First-principles data

Q: What does GGA-PBEsol give for NaLi2LaSb2 [P-3m1]?
A: The calculated smallest direct gap is 0.825 eV.

Task: estimate the GGA-PBEsol result for Sc2InAlN4 [Cmmm] (remark: without LO-TO splitting).
Answer: highest Γ-point phonon frequency 656 cm^-1

Q: What does PET-MAD-S 1.6+D3(BJ) (machine-learned potential) give for In3Ga2Al2As7 [I-4m2] (remark: without LO-TO splitting)?
A: The highest Γ-point phonon frequency is 380 cm^-1.

When MnB2 (P6/mmm) is measured, the volume is 7.92 Å³/atom (diffraction).
Task: estimate the LDA result for AlB2-type MnB2 [P6/mmm].
Answer: mean atomic volume 7.2 Å³ per atom

Measurements on Y2Se3 (Fddd) find a density of 5.13 g/cm³.
Q: What does r²SCAN give for Y2Se3 (yttrium sesquiselenide) [R-3c]?
A: The mass per unit volume is 4.771 g/cm³, the mean nearest-neighbor separation is 2.831 angstrom, the lattice parameter a is 7.177 angstrom, the unit cell dimension c is 19.42 angstrom and the average distance from the Y site to its 6 nearest neighbors is 2.867 angstrom.

Q: What does OFR2 give for AlB2N3 [P-4m2] (+1.5% biaxial strain in (001), no Poisson relaxation)?
A: The total energy per atom referenced to zero strain is 6.638 meV per atom and the average in-plane stress (tensile positive) is 9.907 GPa.

Q: What does r²SCAN give for W2IrCo [I4/mmm]?
A: The mass per unit volume is 18.43 g/cm³, the mean nearest-neighbor separation is 2.694 angstrom, the lattice parameter a is 3.810 angstrom, the unit cell dimension c is 7.684 angstrom and the average distance from the Co site to its 12 nearest neighbors is 2.702 angstrom.

Q: What does WC give for D019 MoCo3 [P63/mmc]?
A: The D(E) averaged from about 0.2 eV below to about 0.2 eV above EF is 0.807 states/eV per atom, the spin polarization P close to the Fermi level is -0.78 % and the largest atomic spin magnetic moment is 0.380 μB.

Task: estimate the HSE result for In5PAs2Sb2 [C2/m].
Answer: heat of formation -0.03 eV atom⁻¹

Task: estimate the HISS result for CdInPS [R3m].
Answer: mean atomic volume 25.2 Å³ per atom

Task: estimate the PET-MAD-S 1.6 (machine-learned potential) result for Sr2Ga2Al2Te5S3 [P1].
Answer: heat of formation -1.15 eV atom⁻¹

Q: What does GGA-PBEsol give for SrGaAlTe4 [P4/nbm]?
A: The hole effective mass (harmonic mean over directions) is 0.269 m₀, the Hill-averaged shear modulus GH is 16.76 GPa, the VRH-averaged elastic modulus E is 41.83 GPa, the single-crystal elastic constant C11 is 41.23 GPa and the single-crystal elastic constant C12 is 19.26 GPa.

Q: What does PBEsol+DMFT give for MoIrNiZn [I-4m2]?
A: The largest lasting magnetic moment of any d shell in the paramagnetic regime is 0.248 μB, the max. d-shell μ_inst is 1.761 μB and the quasiparticle mass renormalization is 1.317.

Q: What does PET-MAD-S 1.6 (machine-learned potential) give for HfZr2Zn3Al6 [C2/m]?
A: The isotropic aggregate VS is 3.437 km/s and the Debye temperature from elastic constants is 444.2 K.

Q: What does optB88-vdW give for HfCo3Zn2 [P4/mmm] (remark: doubtful: it includes the strain energy of another functional's geometry)?
A: The heat of formation is -0.18 eV atom⁻¹.

Task: estimate the Stillinger-Weber (force field) result for ordered ZnSe0.6Te0.4 [R3m].
Answer: single-crystal elastic constant C44 26.41 GPa, Poisson's ratio νH in the Hill approximation 0.317, longitudinal sound velocity vl (polycrystalline) 4.734 km/s, isotropic aggregate VS 2.452 km/s and Debye temperature from elastic constants 279.1 K

Task: estimate the HISS result for Pb2SnSe2Te [P-3m1] (+4.5% (10-10) biaxial strain).
Answer: calculated smallest direct gap 0.700 eV, total energy per atom referenced to zero strain 30.67 meV per atom and average in-plane stress (tensile positive) 3.509 GPa

Q: What does GGA-PBEsol give for Ca2ZnAs2 [Cmc21]?
A: The isotropic aggregate VS is 2.738 km/s and the Debye temperature from elastic constants is 317.9 K.

Q: What does r²SCAN give for MgCdSi2P4 [I-4]?
A: The effective mass of electrons is 0.39 m₀.

Task: estimate the PET-OMat-S (machine-learned potential) result for AlB2PAs2 [Imm2] (uniaxial [010] strain of -2%).
Answer: total energy per atom referenced to zero strain 4.367 meV per atom and uniaxial stress (+ tensile, − compressive) -4.337 GPa

Q: What does HSE give for TiCrNiAl [F-43m] (+2.4% axial strain along [001] at fixed cross-section) (remark: doubtful: the gap is so narrow that the bands may be crossed or inverted)?
A: The calculated E_gap is 0.13 eV.

Q: What does GGA-PBEsol give for CaPdCoP2 [F222]?
A: The net magnetic moment μ is 0.20 μ_B/atom.

Q: What does r²SCAN give for CsRbCaBrI3 [Imm2]?
A: The heat of formation is -2.03 eV atom⁻¹.

Q: What does r2SCAN-L give for B2 NiMn (uniaxial [111] strain of +3%)?
A: The D(E) averaged from about 0.2 eV below to about 0.2 eV above EF is 0.712 states/eV per atom, the ⟨vF⟩ is 3.410 10⁵ m/s, the spin polarization P close to the Fermi level is -54.76 %, the largest atomic spin magnetic moment is 3.722 μB, the total energy per atom referenced to zero strain is 7.437 meV per atom and the uniaxial stress (+ tensile, − compressive) is 7.080 GPa.